Calculated properties

PBEsol run on V2CrFe [P4/mmm], (110) surface, 8.1 Å film (remark: doubtful) finished: specific surface energy = 3.21 J/m2
PBEsol run on monoclinic zirconium iridium nickel silicide ZrIrNi2Si4 [Pm] finished: atomic volume = 13.9 Å³ per atom
PBEsol run on Zn2Cd2S2SeTe [Pm] finished: theoretical VBM–CBM gap = 0.15 eV
r²SCAN run on monoclinic Ge5Si3C2 [Cm] finished: unit-cell parameter a = 19.02 Å, unit cell dimension b = 3.615 Å, unit-cell edge length c = 5.134 Å, conventional-cell β = 105.4 °
PET-MAD-S 1.6+D3(BJ) (machine-learned potential) run on monoclinic hafnium zirconium bromide HfZrBr8 [P2] finished: VRH shear modulus G = 7.96 GPa, E_Hill = 19.72 GPa, highest Γ-point phonon frequency of the simulation cell = 278.8 cm⁻¹, Poisson's ratio from the Hill-averaged bulk and shear moduli = 0.239
PBE run on orthorhombic Ir-Pt compound Ir3Pt [Pmmn] finished: atomic volume = 14.7 Å³ per atom
WC run on cubic barium yttrium tantalate [Fm-3m] finished: theoretical widest band gap in the vicinity of the Fermi level = 3.254 eV, theoretical occupied-unoccupied gap = 3.254 eV [measured: band gap 4.6 eV (powder, diffuse reflectance)]
PBEsol run on monoclinic LaY3Ta2Nb2O16 [C2] finished: ΔEf = -3.29 eV per atom
PET-OMat-S (machine-learned potential) run on monoclinic Fe-Cu-Al compound FeCu4Al5 [C2/m] finished: ΔEf = -0.20 eV per atom
PBEsol run on (001) C49 titanium disilicide surface, 5.3 Å film (remark: doubtful: it includes the strain energy of another functional's geometry) finished: specific surface energy = 1.94 J/m2
PBE run on (100) tetragonal cesium strontium bismuth antimonide Cs5Sr2BiSb2 surface [I4mm], 12.0 Å film finished: IP = 2.15 eV
PET-OMat-S (machine-learned potential) run on monoclinic yttrium scandium indium nitride YSc4InN6 [C2/m], substitutional zirconium impurity at the scandium site (site 2 of 2), 1 in 12 finished: substitution energy = -0.05 eV